First-principles data

Crystal & Symmetry & Case & Functional & Remark & Result & observed \\
\hline
As4 Cd1 Ge2 Sn1 & I$\bar{4}$ & - & r²SCAN & doubtful: the cell and its end members may not have kept one structure & energy of mixing from CdGeAs2 and SnGeAs2 in the I-42d structure 33.45 meV/atom & - \\
K1 Lu1 S2 & R$\bar{3}$m & - & PET-OMAD-S (machine-learned potential) & - & volume 24 Å³/atom & volume 24.61 Å³/atom (301 K, diffraction) \\
TiNi5 & Cmmm & -3% uniaxial strain along [001] & r²SCAN & - & lowest optical phonon at the zone centre (negative if imaginary) 168.8 cm⁻¹ & - \\
ordered Hf$_{0.5}$Zr$_{1.5}$Pd & P4mm & - & HSE06 & - & volume 20 Å³/atom & - \\
ScTaN2O & Fmm2 & - & LDA & - & volume 12 Å³/atom & - \\
Br1 I2 Sc1 & C2/m & under 3 GPa pressure & HSE06+D3 & - & volume 31 Å³/atom & - \\
MgZn4Se4Te & Cm & - & r²SCAN & - & volume 25 Å³/atom & - \\
Cr3N2 & R-3m & on the lattice of Mo3N2 & HSE06 & - & density of states within about 0.2 eV of the Fermi level 0.568 states/eV per atom & - \\
Al1 C1 Ga1 Y2 & P4/mmm & - & PBEsol & - & density of states within about 0.2 eV of the Fermi level 0.250 states/eV per atom; shear modulus (Hill average) 70.11 GPa; Young's modulus (Hill average) 170.0 GPa; elastic constant C11 207.3 GPa; elastic constant C12 12.87 GPa; elastic constant C13 63.62 GPa & - \\
PdRuGe & P63/mmc & - & PET-OMat-S (machine-learned potential) & - & energy of formation -0.2 eV/atom & - \\
ordered Al$_{0.5}$In$_{0.5}$VO$_4$ & C2/m & - & PET-OMAD-S+D3(BJ) (machine-learned potential) & - & mean lattice thermal conductivity at 300 K 10.58 W/(m K); mean lattice thermal conductivity at 300 K with a single isotope of each element 10.59 W/(m K) & - \\
Ge1 Ti1 Zr1 & I4/mmm & - & PBEsol & - & lowest optical phonon at the zone centre (negative if imaginary) 115.6 cm⁻¹ & - \\
Mo1 N1 V1 & Imma & - & r²SCAN & - & electron-phonon coupling constant λ 0.472; electrons' mean free path at 300 K 4.589 nm & - \\
Hf1 N1 Sc2 & Immm & - & r²SCAN & - & lattice constant a 3.303 Å; lattice constant b 4.379 Å; lattice constant c 10.02 Å; density 6.469 g/cm³; mean distance to the nearest neighbour 2.217 Å; shortest distance from N to its first shell of neighbours 2.189 Å & - \\
La1 O1 Ti1 Y2 & P4/mmm & in the LaY$_2$ZrO lattice & HSE06 & - & density of states within about 0.2 eV of the Fermi level 0.742 states/eV per atom; spin polarisation near the Fermi level -22.45 %; largest spin moment on one atom 2.016 μB & - \\
Mo1 Se2 Te2 Zr1 & P3m1 & - & SCAN+rVV10 & - & energy of formation -0.7 eV/atom & - \\
Cu2 Lu1 O2 Sc1 Te2 & P4mm & - & MACE-MPA-0 (machine-learned potential) & - & energy of formation -1.8 eV/atom & - \\
Au2 F2 S1 Se1 Sr2 & P4mm & - & r²SCAN & - & mean electron mass 0.30 m_e & - \\
HfSe2 & P21/c & - & SCAN & doubtful: it includes the strain energy of another functional's geometry & energy of formation -1.3 eV/atom & - \\
ZrRuFeSn & F-43m & +2.4% uniaxial strain along [110] & r²SCAN+rVV10 & - & energy relative to the unstrained cell 7.835 meV/atom; uniaxial stress, positive in tension 6.583 GPa & - \\
α-YC$_2$ & - & ε_[110] = -1%, uniaxial & r²SCAN & - & lattice constant a 3.662 Å; lattice constant c 6.186 Å; density 4.520 g/cm³; mean distance to the nearest neighbour 1.678 Å; shortest distance from Y to its first shell of neighbours 2.447 Å; longest distance from Y to its first shell of neighbours 2.684 Å & unstrained YC2 (I4/mmm): a = 3.661, c = 6.173 Å, density 4.58 g/cm³ (X-ray density) \\
cristobalite-type GeO$_2$ & P4$_1$2$_1$2 & - & AM05 & - & calculated band gap 3.5 eV & GeO2 (rutile, P42/mnm): band gap 4.68 eV \\
Ir2 Si1 & P$\bar{6}$2m & - & mBEEF & - & density of states within about 0.2 eV of the Fermi level 0.859 states/eV per atom & - \\
B2 V3 & P4/mbm & - & WC & - & density of states within about 0.2 eV of the Fermi level 0.365 states/eV per atom & - \\